DFT results

GFN1-xTB (tight binding) gives VW3S8 in Pmm2 (at 8 GPa) a V/N of 14.9 Å³ per atom.
DFT-PBEsol gives SrSiP in R3 a V/N of 22.8 Å³ per atom.
PET-OMat-S (machine-learned potential) gives MgPb3 in Pm-3m a V/N of 29.7 Å³ per atom.
rev-vdW-DF2 predicts that SnC in R3m has a V/N of 17.4 Å³ per atom.
DFT-PBE gives ordered In0.6Al0.4P0.2Sb0.8 in R3m a V/N of 32.1 Å³ per atom.
PBE+D3(BJ) predicts that TiCl4 in P2/c has a V/N of 24.8 Å³ per atom. When TiCl4 (P21/c) is measured, the volume is 29.62 Å³/atom (150 K, diffraction).
CHGNet 0.3.0 (machine-learned potential) gives AlBP2 in Pm (-0.5% [001] uniaxial strain) a V/N of 15.7 Å³ per atom.
PET-OMat-S (machine-learned potential) predicts that ScInGa2N4 in Pm has a V/N of 13.5 Å³ per atom.
MACE-MPA-0 (machine-learned potential) predicts that HfTiNO in R3m has a V/N of 11.0 Å³ per atom.
DFT-PBEsol gives ordered SnS0.2Se0.4Te0.4 in Cm a V/N of 27.5 Å³ per atom.
PBE+U predicts that CaMn3Si4O12 in Im-3 has a V/N of 9.1 Å³ per atom.
PBE+U gives Pb2NiB2O6 in P21/c a V/N of 13.4 Å³ per atom.
PET-OMAD-S (machine-learned potential) predicts that CoNi3Si8 in P4/mmm has a V/N of 12.8 Å³ per atom.
DFT-r2SCAN predicts that villiaumite (NaF) has a V/N of 12.0 Å³ per atom. In the lab, it shows a volume of 12.44 Å³/atom (303 K, diffraction).
PET-MAD-S 1.6 (machine-learned potential) gives ordered Mg0.4Zn0.6O in I-4m2 (-1.5% [001] uniaxial strain) a V/N of 11.8 Å³ per atom.
DFT-PBE gives ordered Zr0.5Ti0.5Ge in P-6m2 a V/N of 19.1 Å³ per atom.
Stillinger-Weber (force field) gives Zn3STe2 in Cm a V/N of 25.5 Å³ per atom.
rev-vdW-DF2 predicts that AlB5N6 in Amm2 (3 GPa) has a V/N of 9.2 Å³ per atom.
DFT-PBE gives WMoCuAl5 in P4/mmm a V/N of 14.8 Å³ per atom.
DFT-PBE predicts that LiAlSi2N4 in I-4 has a V/N of 9.8 Å³ per atom.
PW91 gives TiTaC2 in P4/mmm a V/N of 10.7 Å³ per atom.
rSCAN gives delta-Pd2Al3 a V/N of 15.9 Å³ per atom.
PET-MAD-S 1.6 (machine-learned potential) predicts that rutile TiO2 in P4_2/mnm (+1.5% [001] uniaxial strain) has a V/N of 10.5 Å³ per atom. As measured, unstrained TiO2 (P42/mnm) has a volume of 10.39 Å³/atom (300 K, diffraction).
DFT-PBEsol predicts that TiNbS4 in R-3m has a V/N of 15.9 Å³ per atom.
revPBE predicts that SiIn in Fm-3m has a V/N of 23.2 Å³ per atom.
PET-OMat-S (machine-learned potential) gives 27R-SiC (-0.8% [1-100] uniaxial strain) a V/N of 10.4 Å³ per atom. Experiment gives unstrained SiC (27-layer polytype, R3m) a volume of 10.34 Å³/atom (diffraction).
PET-OMat-S+D3(BJ) (machine-learned potential) gives monoclinic InSe in C2/m (at 0.5 GPa) a V/N of 24.5 Å³ per atom.
rSCAN predicts that Co3Pt2Ni3 in P-4m2 (biaxial ε∥ = -1.6%, (001) plane) (remark: doubtful) has a V/N of 11.8 Å³ per atom.
SevenNet-0 (machine-learned potential) gives YMnO3 in R3 (remark: not the ground state) a V/N of 12.1 Å³ per atom. In the lab, YMnO3 (P63cm) shows a volume of 12.37 Å³/atom (180 K, diffraction).
SevenNet-l3i5 (machine-learned potential) predicts that AgCdO2 in R-3m has a V/N of 13.5 Å³ per atom.
DFT-PBE gives ScGa2AlO6 in Cm a V/N of 11.2 Å³ per atom.
DFT-PBE gives NaScSn2O6 in C2/m a V/N of 14.8 Å³ per atom.